crystal; space group; system; method; result; expt.
BeAl2CSi; P3m1; 3 GPa; LAK; V/N 14.3 A^3/atom; -
L12 PtFe3; -; -; PBEsol; Debye temperature derived from elastic moduli 323.1 K; -
GeIn2S2Te2; I-4m2; -; PET-OMat-S (machine-learned potential); wavenumber of the lowest-lying optical phonon at the Brillouin zone centre (negative if imaginary) -120.6 cm-1; -
BiS2; C2/m; -; PBE+D3; V/N 24.6 A^3/atom; -
rhombohedral Al4C3; R-3m; (0001) plane strained biaxially by +1.5%; PBEsol; V/N 11.8 A^3/atom; unstrained Al4C3 (R-3m): volume 11.42 Å³/atom (diffraction)
Y3Al2BN6; P3m1; -; HSE06@PBE; calculated E_gap 2.79 eV; -
ordered Sn0.5Si0.5O2; I-4m2; -; rigid-ion Morse (force field); K0 206 GPa; -
GaCl3; -; sheet; LDA; CBM depth below vacuum 4.51 eV; -
ZnTe; -; -; PBEsol; "Poisson's ratio from the Hill-averaged bulk and shear moduli 0.293; aggregate compressional wave velocity VP 3.807 km/s; transverse sound velocity vt of the polycrystalline aggregate 2.060 km/s; Debye temperature derived from elastic moduli 225.9 K"; Poisson's ratio 0.3, longitudinal speed of sound 3.8 km/s (298 K), Debye temperature 223 K (zincblende, from elastic constants, low-temperature limit)
Nb2O3Se; P3m1; +3% biaxial strain in the (0001) plane; r2SCAN; calculated E_gap 0.00 eV; -
MoO3; -; two-dimensional (2D) nanosheet, biaxially strained in plane by +1.6%; HSE06; CBM depth below vacuum 6.28 eV; -
Cd3ZnTe2Se2; Cmm2; ε_[010] = +1.5%, uniaxial; LDA; "cell length a 8.628 Å; lattice constant b 8.822 Å; c lattice constant 6.034 Å; D_calc 5.899 g/cm³; average nearest-neighbor distance 2.562 Å; shortest Cd–neighbor distance in the first coordination shell 2.636 Å"; -